triclinic Sc<sub>2</sub>Re<sub>2</sub>BC<sub>2</sub> in P1 by vdW-DF-cx (remark: doubtful: it includes the strain energy of another functional's geometry) → formation energy per atom -0.46 eV/atom
rhombohedral ZrTeBrI in R3m by rev-vdW-DF2 → formation energy per atom -0.78 eV/atom
trigonal HfTi<sub>2</sub>Te<sub>6</sub> in P-31c by HSE06+D3(BJ) (remark: doubtful: it includes the strain energy of another functional's geometry) → formation energy per atom -0.84 eV/atom
C15 ScCo<sub>2</sub>, ferromagnetic order by DFT-r2SCAN (remark: doubtful: it includes the strain energy of another functional's geometry) → formation energy per atom -0.29 eV/atom [experiment: ScCo2 (Fd-3m): formation enthalpy = -97.49 kJ/mol (powder, direct synthesis calorimetry)]
monoclinic cesium hexabromotantalate(V) in C2/m by vdW-DF-C09 (remark: doubtful: it relaxed to a cell whose proportions differ from the given one's by over 8%) → formation energy per atom -1.71 eV/atom
Al3B5N8 in P-6m2 by r2SCAN+D3(BJ) (remark: doubtful) → formation energy per atom -0.62 eV/atom
CuIrNi2Al4 in Pmm2 by MACE-MPA-0 (machine-learned potential) → formation energy per atom -0.62 eV/atom
rhombohedral HgMg<sub>2</sub>S<sub>2</sub>Se in R3m by PET-OMAD-S+D3(BJ) (machine-learned potential) → formation energy per atom -1.00 eV/atom
CdHgZn2Te4 in Pm by DFT-HSE06 → formation energy per atom -0.52 eV/atom
Al3P2Sb in Immm by MACE-MPA-0 (machine-learned potential) → formation energy per atom -0.18 eV/atom
orthorhombic CaZnO<sub>2</sub> in Pmmn by revTPSS (remark: doubtful: it includes the strain energy of another functional's geometry) → formation energy per atom -2.14 eV/atom
Sn2CdS3 in I4/mmm by r2SCAN+rVV10 → formation energy per atom -0.58 eV/atom
cubic SrCaZrVO<sub>6</sub> in F-43m by DFT-r2SCAN → formation energy per atom -3.27 eV/atom
tetragonal Pb<sub>2</sub>SnSiP<sub>4</sub> in I-4 by DFT-HSE06 → formation energy per atom 0.07 eV/atom
tetragonal Au<sub>9</sub>AgIn<sub>2</sub> in I4/mmm, ordered I4/mmm structure with 56% unlike-atom pairs by vdW-DF2 (remark: doubtful: it includes the strain energy of another functional's geometry) → formation energy per atom 0.10 eV/atom
triclinic BiAs<sub>7</sub>O<sub>12</sub> in P1 by HSE06+D3(BJ) (remark: doubtful: it includes the strain energy of another functional's geometry) → formation energy per atom -1.15 eV/atom